First-principles data

| Crystal | Space group | System | Theory | Remark | Result | experimental value |
|---|---|---|---|---|---|---|
| ZrO2 | C2/m, no. 12 | - | r²SCAN, harmonic | - | lowest optical phonon at Γ (negative if imaginary) by r2SCAN 87 cm⁻¹; highest phonon at Γ without the LO shift by r2SCAN 860 cm⁻¹; lowest phonon among the waves that double the cell (negative if imaginary) by r2SCAN 32 cm⁻¹; most imaginary phonon (negative, or 0 if there is none) by r2SCAN 0 cm⁻¹; top of the phonon spectrum by r2SCAN 937 cm⁻¹; mean phonon frequency by r2SCAN 359 cm⁻¹ | ZrO2 (monoclinic, P21/c): highest zone-centre phonon 757 cm⁻¹ (highest Raman-active mode, Raman spectroscopy) |
| LaTh2Sb3Te | Cc | - | r²SCAN+rVV10 | - | computed band gap 0.31 eV | - |
| CuZnV2O6 | P1, no. 1 | - | r²SCAN+U | - | formation energy -1.93 eV/atom | - |
| ScVRh2 | Fm-3m | - | r2SCAN meta-GGA | - | volume 15.3 Å³/atom | - |
| NiPd4Se | Cmmm | - | DFT (PBEsol) | the magnetic order is undecided | magnetic moment 0.00 μB/atom | - |
| Sr3(BO3)2 | R-3c, no. 167 | - | HSE06 hybrid DFT | - | computed band gap 6.41 eV | - |
| Cu2P4S11 | C2, no. 5 | - | r2SCAN meta-GGA | - | formation energy -0.25 eV/atom | - |
| La4CuO7(20-1) surface | C2/m, no. 12 | - | r2SCAN meta-GGA | - | ionization potential 3.93 eV | - |
| GeWO4 | C2/m, no. 12 | - | HSE06 hybrid DFT | - | formation energy -1.78 eV/atom | - |
| Ti4Mn4AlH2 | Cmcm, no. 63 | double counting: fixed, bands: r2scan, kelvin: 600 | r²SCAN+DMFT at 600 K with a fixed double counting, paramagnetic | - | paramagnet's gap by DMFT 0.0 eV; paramagnet's largest lasting local moment along one axis by DMFT 1.35 μB; largest instantaneous local moment along one axis by DMFT 2.35 μB | - |
| FeSn2Ge | Cmcm, no. 63 | - | r2SCAN meta-GGA | - | volume 25.0 Å³/atom | - |
| Ni2InSb3 | P2, no. 3 | no spin | r²SCAN+rVV10 | - | computed band gap 0.00 eV | - |
| Ti2TaVN6 | Ibca, no. 73 | no spin | r2SCAN meta-GGA | - | density 6.48 g/cm³; cohesive energy 6.31 eV/atom | - |
| Mo2CoNiPt3 | Cm, no. 8 | - | r2SCAN meta-GGA | the magnetic order is undecided | largest atomic moment 1.80 μB; magnetisation 0.00 T; size of the spin polarisation at Fermi level 0.00 %; lead of parallel spins over the best other order -3 meV per magnetic atom | - |
| CoPd5Ge3 | Pmm2, no. 25 | j: 0.4, double counting: fixed, bands: r2scan, kelvin: 600 | r²SCAN+DMFT at 600 K with J = 0.4 eV and a fixed double counting | - | magnetic ions' share of the states at the poorer edge of the gap by DMFT, taken as 0 if there is no gap or a wide band sets it 0.00 % | - |
| marcasite-type OsP2 | - | - | r²SCAN+rVV10 | - | volume 14.7 Å³/atom | volume 14.45 Å³/atom (120 K, diffraction) |